We ran r2SCAN+D4 on zinc-blende BeTe and found that its ε(0) is 8.1.

We ran rVV10, Reuss's bound, as under hydrostatic pressure on α-BeH2 and found that its bulk modulus K is 25 GPa.

We ran optB86b-vdW on cubic Cd4As2I3 in No. 205 and found that its length of lattice vector a is 13.068 Å. In experiments on it, a = 12.993 Å (diffraction).

When Hf2Au in I4/mmm is calculated with vdW-DF-cx, the length of lattice vector a is 3.210 Å and the lattice parameter c is 11.542 Å. Measurements on it find a = 3.231, c = 11.606 Å (X-ray powder diffraction).

When orthorhombic PbB4O7 in No. 31 is calculated with PET-MAD (a learned potential that was trained on r2SCAN), at its own relaxed structure and not DFT's, the mean atomic volume is 8.6 Å³ per atom. When PbB4O7 (Pmn21) is measured, the volume is 8.58 Å³/atom (293 K, diffraction).

We ran vdW-DF3-opt2 on PbCuAsS3 in Pmn21 and found that its mean atomic volume is 22.4 Å³ per atom. Experimentally, PbCuAsS3 (Pmn21) has a volume of 22.44 Å³/atom (diffraction).

When tetragonal Na5Al3F14 in No. 128 is calculated with PET-OMat (a learned potential that was trained on PBE), at its own relaxed structure and not DFT's, the E_form is -3.23 eV/atom. As measured, it has a formation enthalpy of -7580 kJ/mol (298 K, thermochemical tables).

When YNiSb in F-43m (on the r2SCAN structure) is calculated with DD-r2SCANH (remark: without spin–orbit coupling, which may invert its bands), the calculated bandgap is 0.57 eV.

We ran r2SCAN with independent particles and G0W0's gap, where absorption reaches 1 per μm on ScF3 in Pm-3m (on the r2SCAN structure) (remark: by direct transitions alone, 0.52 eV above the indirect gap) and found that its calculated Eg,opt is 12.21 eV.

We ran vdW-DF2 on monoclinic BaIn2O4 in No. 14 and found that its calculated bandgap is 1.00 eV. As measured, BaIn2O4 (P21/c) has a band gap of 2.8 eV (monoclinic, powder, diffuse reflectance).

We ran PBEsol on RhSn2 in I4/mcm and found that its E_form is -0.44 eV/atom.

When La3Se4 in I-43d is calculated with optB86b-vdW, the longitudinal elastic wave velocity is 4.11 km/s, the vT is 2.15 km/s and the Debye temp. is 241 K. In the lab, it shows a Debye temperature of 195 K (calorimetric).

We ran PBE+D3 on KEuPSe4 in P21/m and found that its calculated bandgap is 0.00 eV. As measured, KEuPSe4 (P21/m) has a band gap of 1.88 eV.

We ran r²SCAN on BiCuOSe in P4/nmm and found that its elastic constant C33 is 106 GPa, its elastic constant C44 is 25.7 GPa and its elastic constant C66 is 44.0 GPa.

We ran HSE06 on triclinic NbBr5 in No. 2 and found that its length of lattice vector a is 7.420 Å, its unit-cell parameter b is 7.961 Å, its lattice parameter c is 10.215 Å, its α is 110.44 deg, its β is 89.92 deg and its γ is 117.60 deg.

When fcc Rh is calculated with vdW-DF2, the bulk modulus K is 192 GPa. As measured, it has a bulk modulus of 270.5 GPa (fcc).

When FeV2O4 in Fd-3m is calculated with BLYP, the elastic constant C33 is 212 GPa, the elastic constant C44 is 54.2 GPa and the elastic constant C66 is 54.2 GPa.

We ran rVV10 on cubic Ba4Ag3Ge20 in No. 223 and found that its E_form is -0.27 eV/atom.

When zinc-blende InP is calculated with r2SCANh, the highest zone-center phonon frequency with LO-TO splitting is 345 cm^-1 and the LO phonon frequency at Γ is 345 cm^-1. Experimentally, it has a zone-centre LO phonon of 351 cm⁻¹ (ZnS structure, infrared reflectivity oscillator fit).

When diamond-cubic Ge in No. 227 is calculated with optB86b-vdW, the mean atomic volume is 23.3 Å³ per atom. Experiment gives it a volume of 22.63 Å³/atom (diffraction).

We ran HSEsol on natisite-type Li2TiGeO5 and found that its optical permittivity ε_opt is 3.33.

When LiMgVO4 in Cmcm is calculated with BLYP, the E_form is -2.71 eV/atom.

When alpha-YAl3 is calculated with vdW-DF3-opt2, the mean atomic volume is 19.5 Å³ per atom.

When C15 LaRh2 in Fd-3m is calculated with revPBE+D3, the E_form is -0.67 eV/atom.

We ran r²SCAN on rock-salt BaS in Fm-3m and found that its elastic constant C33 is 98.5 GPa, its elastic constant C44 is 19.1 GPa and its elastic constant C66 is 19.1 GPa.

We ran PBE on rock-salt SrO and found that its ε(0) is 20.9. As measured, SrO (Fm-3m) has a static permittivity of 13.3 (cubic).

When YbAgGe in P-62m is calculated with AM05, the mean atomic volume is 20.0 Å³ per atom. Experimentally, it has a volume of 19.81 Å³/atom (diffraction).

We ran r²SCAN on orthorhombic K4Nb2S11 in No. 29 and found that its mean atomic volume is 26.5 Å³ per atom. Measurements on K4Nb2S11 (Pca21) find a volume of 25.87 Å³/atom (293 K, diffraction).

When monoclinic Rb3Nb2AsSe11 in No. 9 is calculated with LAK, the mean atomic volume is 31.2 Å³ per atom. As measured, Rb3Nb2AsSe11 (Cc) has a volume of 29.12 Å³/atom (diffraction).

When defect chalcopyrite ZnIn2Te4 (at the r2SCAN+rVV10 geometry) is calculated with QSGW with the vertex, the calculated bandgap is 2.00 eV. In experiments on it, the band gap is 1.4 eV (indirect, photoconductivity).

We ran r2SCANh on scheelite-type ZrGeO4 and found that its calculated direct gap Eg^dir is 5.74 eV.

We ran revPBE on orthorhombic Os2Si3 in No. 60 and found that its E_form is -0.42 eV/atom. Experimentally, Os2Si3 (Pbcn) has a formation enthalpy of -49.5 kcal/mol (298 K).